- monoclinic SnZrS2Te2 (space group No. 8): SCAN+rVV10 cell volume per atom 28.3 A^3/atom
- rhombohedral BaGa2As2 (space group No. 166): r2SCAN cell volume per atom 26.0 A^3/atom; vs measured: BaGa2As2 (P21/c): volume = 25.62 Å³/atom (200 K, diffraction)
- tetragonal Al2Se5 (space group No. 87), biaxially strained by +0.5% in the (001) plane: r2SCAN+D3(BJ)-ATM cell volume per atom 24.6 A^3/atom
- In2Al2N3As (space group Pm), -2% biaxial strain in the (001) plane: PBEsol cell volume per atom 14.9 A^3/atom
- tetragonal ZrTiSi (space group No. 139), biaxially strained by +1.2% in the (001) plane: PET-OMat-S (machine-learned potential) cell volume per atom 17.9 A^3/atom
- tetragonal WCo3Al2 (space group No. 123), biaxially strained by -1.5% in the (001) plane: MS-PBEl cell volume per atom 11.6 A^3/atom
- ZrSe (space group P63mc): GFN1-xTB (tight binding) cell volume per atom 26.6 A^3/atom
- orthorhombic WPdPt (space group No. 63), biaxially strained by +3.6% in the (100) plane: PBEsol cell volume per atom 15.5 A^3/atom
- monoclinic Al2S2ClBr (space group No. 8): HSE06+D3 cell volume per atom 26.6 A^3/atom
- orthorhombic CaO2 (space group No. 63): PBEsol cell volume per atom 13.9 A^3/atom
- CsGeSb (space group P3m1): r2SCAN cell volume per atom 36.3 A^3/atom
- tetragonal LiO (space group No. 136), uniaxial [100] strain of -1.6%: PBEsol cell volume per atom 9.6 A^3/atom; vs measured: unstrained LiO (P63/mmc): volume = 8.37 Å³/atom (diffraction)
- orthorhombic CaMgC3 (space group No. 31): r2SCAN+D3(BJ)-ATM cell volume per atom 14.4 A^3/atom
- cubic MgTiAuZn (space group No. 216): MS-PBEl cell volume per atom 16.6 A^3/atom
- NiSi2 (space group Fm-3m), +2.4% biaxial strain in the (111) plane: PBEsol cell volume per atom 13.4 A^3/atom; vs measured: unstrained NiSi2 (Fm-3m): volume = 13.17 Å³/atom (diffraction)
- BaSrCa2Sb2 (space group I4mm): HISS+SOC cell volume per atom 36.3 A^3/atom